{"formula": "Li2CdI4", "sg": "No. 65", "xc": "r²SCAN", "average electron effective mass [m_0]": 0.44}
{"formula": "Ba3PtO4", "sg": "No. 139", "case": "(001) biaxial strain, ε = -0.5%", "xc": "r²SCAN", "relative permittivity ε_r (electronic contribution, averaged over directions)": 5.036, "orientationally averaged refractive index in the long-wavelength limit": 2.244, "n_e − n_o": -0.207}
{"formula": "Sr2AuAs", "sg": "No. 166", "xc": "PBEsol", "remark": "doubtful: the gap is so narrow that the bands may be inverted", "reciprocal of the direction-averaged inverse hole effective mass [m_0]": 0.364}
{"formula": "L12 TiAl3", "sg": "Pm-3m", "xc": "PBEsol+DMFT", "largest persistent d-electron local moment in the paramagnet [μ_B]": 0.156, "maximum equal-time d-shell moment [μ_B]": 1.655, "quasiparticle mass enhancement": 1.130}
{"formula": "CaLa2Cu", "sg": "P4mm", "xc": "r²SCAN", "formation enthalpy [eV/atom]": -0.01}
{"formula": "Mg4TaO5", "sg": "No. 87", "xc": "PET-OMat-S (machine-learned potential)", "atomic volume [Å³/atom]": 10.3}
{"formula": "stannite copper manganese tin selenide", "case": "(001) biaxial strain, ε = -1%", "xc": "PBEsol", "density of states within about 0.2 eV of the Fermi energy [states/eV per atom]": 0.217, "spin polarisation near the Fermi level [%]": 6.95, "max. atomic spin moment m_s [μ_B]": 3.997, "E(ε) − E(0) [meV atom⁻¹]": 0.951, "mean biaxial stress (tension positive) [GPa]": -0.654}
{"formula": "GaAl2NP2", "sg": "No. 8", "xc": "PBEsol", "lowest q = 0 optical phonon frequency ν_opt (minus sign if imaginary) [cm-1]": 117.9}
{"formula": "CoNiCuSn2", "sg": "P3m1", "case": "-2% biaxial strain in the (11-20) plane", "xc": "PBEsol", "atomic volume [Å³/atom]": 15.0}
{"formula": "KTlCu2Br2Cl2", "sg": "No. 5", "xc": "HSE06", "atomic volume [Å³/atom]": 31.6}
{"formula": "thortveitite-type indium pyrosilicate", "case": "-1.6% uniaxial deformation along [010]", "xc": "PET-OMAD-S (machine-learned potential)", "atomic volume [Å³/atom]": 12.0, "lab value": "unstrained In2Si2O7 (C2/m): volume = 11.89 Å³/atom (300 K, diffraction)"}
{"formula": "Mg4Mn3RuAl4", "sg": "No. 71", "xc": "PBEsol", "density of states within about 0.4 eV of the Fermi energy [states/eV per atom]": 0.673, "spin polarisation near the Fermi level [%]": -40.66, "G_Hill [GPa]": 48.80, "E_VRH [GPa]": 119.9, "ω_max(Γ) of the simulation cell [cm-1]": 388.4, "max. atomic spin moment m_s [μ_B]": 2.813}
{"formula": "InGa2AlO6", "sg": "R-3", "case": "+1.5% biaxial strain in the (0001) plane, other dimensions held", "xc": "HLE16", "relative permittivity ε_r (electronic contribution, averaged over directions)": 3.443, "orientationally averaged refractive index in the long-wavelength limit": 1.856, "n_e − n_o": -0.162}
{"formula": "rhombohedral perovskite potassium metaniobate", "xc": "HSE06", "calculated bandgap energy [eV]": 3.67}
{"formula": "LaBiAl2O6", "sg": "No. 44", "xc": "LDA", "atomic volume [Å³/atom]": 10.6}
{"formula": "Y2NiMg", "sg": "No. 123", "xc": "r²SCAN", "formation enthalpy [eV/atom]": -0.23}
{"formula": "Ti2Nb2Ru", "sg": "I4/mmm", "xc": "PBEsol", "density of states within about 0.2 eV of the Fermi energy [states/eV per atom]": 1.006, "G_Hill [GPa]": 61.30, "E_VRH [GPa]": 165.1, "elastic constant C11 [GPa]": 281.9, "elastic constant C12 [GPa]": 129.1, "elastic constant C13 [GPa]": 131.9}
{"formula": "CGe2Si5", "sg": "No. 121", "xc": "HSE06", "calculated bandgap energy [eV]": 0.74}
{"formula": "Ti3ZnAl2", "sg": "No. 123", "xc": "PBEsol", "density of states within about 0.2 eV of the Fermi energy [states/eV per atom]": 0.867, "G_Hill [GPa]": 67.18, "E_VRH [GPa]": 170.0, "elastic constant C11 [GPa]": 185.2, "elastic constant C12 [GPa]": 82.49, "elastic constant C13 [GPa]": 94.61}
{"formula": "Si3C", "sg": "No. 12", "case": "(001) biaxial strain, ε = +0.75%", "xc": "PBEsol", "distance from silicon to the furthest atom in its first coordination sphere [Å]": 2.530}
{"formula": "GeSi5", "sg": "No. 12", "case": "lattice fixed to that of SnSi5", "xc": "r²SCAN", "calculated lowest direct bandgap [eV]": 0.904}
{"formula": "Na3AgBr3I", "sg": "Pm-3m", "xc": "PBEsol", "formation enthalpy [eV/atom]": -1.25}
{"formula": "alpha-beryllium monoxide", "case": "(10-10) biaxial strain, ε = +1%", "xc": "rMS-RPBEl", "atomic volume [Å³/atom]": 7.2, "lab value": "unstrained BeO (P63mc): volume = 6.90 Å³/atom (diffraction)"}
{"formula": "CaLaPdCu", "sg": "No. 38", "xc": "r²SCAN", "electron-phonon coupling constant λ": 0.466, "average distance an electron travels between collisions at 300 K [nm]": 5.119}
{"formula": "Cs2MgI4", "sg": "I4/mmm", "xc": "EV93", "relative permittivity ε_r (electronic contribution, averaged over directions)": 3.204, "orientationally averaged refractive index in the long-wavelength limit": 1.790, "n_e − n_o": -0.032}
{"formula": "Tl2AsF5", "sg": "I4mm", "xc": "LDA", "average electron effective mass [m_0]": 0.56}
{"formula": "In2Al3GaP6", "sg": "P1", "xc": "PET-OMAD-S (machine-learned potential)", "longitudinal acoustic velocity (polycrystalline average) [km s⁻¹]": 5.901, "polycrystalline shear wave velocity [km s⁻¹]": 3.207, "θ_D from the mean sound velocity [K]": 380.9}
{"formula": "Na2SiGeH6", "sg": "No. 6", "xc": "MACE-MPA-0+D3(BJ) (machine-learned potential)", "lowest q = 0 optical phonon frequency ν_opt (minus sign if imaginary) [cm-1]": 68.12}
{"formula": "Mo3SnS7Te", "sg": "No. 156", "xc": "OFR2", "density of states within about 0.4 eV of the Fermi energy [states/eV per atom]": 0.088}
{"formula": "Ir2Cu3Al3", "sg": "P-62m", "xc": "SevenNet-l3i5 (machine-learned potential)", "remark": "without LO-TO splitting", "maximum zone-center phonon frequency (no LO-TO splitting) [cm-1]": 428}
{"formula": "Ca4BiS2Br", "sg": "No. 139", "xc": "PBEsol", "θ_D from the mean sound velocity [K]": 295.6}
{"formula": "Si4Ge3C", "sg": "No. 8", "xc": "r²SCAN", "average distance between Ge and its 4 nearest neighbours [Å]": 2.347, "average distance between C and its 4 nearest neighbours [Å]": 2.059}